Simulation summary

## Sr3Hf2NbO9 (P4/mmm)
SCAN results
remark: doubtful: it includes the strain energy of another functional's geometry
formation enthalpy: -3.53 eV/atom

## AlAsGaSb (P3m1), uniaxial [0001] strain of +1.6%, laterally clamped
PET-OMAD-S (machine-learned potential) results
min. optical phonon freq. at Γ (imag. as negative): 55.19 1/cm

## WZ AsIn
PET-OMat-S (machine-learned potential) results
average volume per atom: 29.7 Å³ per atom
expt.: AsIn (F-43m): volume 27.79 Å³/atom (diffraction)

## S4SnZr (P2/m)
PBE+D3(BJ) results
remark: without LO-TO splitting
highest phonon wavenumber at q = 0 (without LO–TO splitting): 328 1/cm

## fluorite-type Al2Cu, +0.5% equibiaxial strain in (111)
PBEsol results
density of states N(E) averaged over approximately EF ± 0.2 eV: 0.281 states/eV per atom
average Fermi velocity: 11.36 10⁵ m/s
strain energy Es: 0.413 meV atom⁻¹
half-trace of the in-plane stress tensor (compression negative): 1.082 GPa

## CuRh2 (I4/mcm), +1.5% equibiaxial strain in (100)
WC results
magnetic moment: 0.55 μB/atom

## Ge3Ni2Pt2Si (Pm)
r2SCAN results
density of states N(E) averaged over approximately EF ± 0.2 eV: 0.290 states/eV per atom

## FeRu (Fd-3m)
PET-OMat-S (machine-learned potential) results
remark: not the ground state
formation enthalpy: 0.17 eV/atom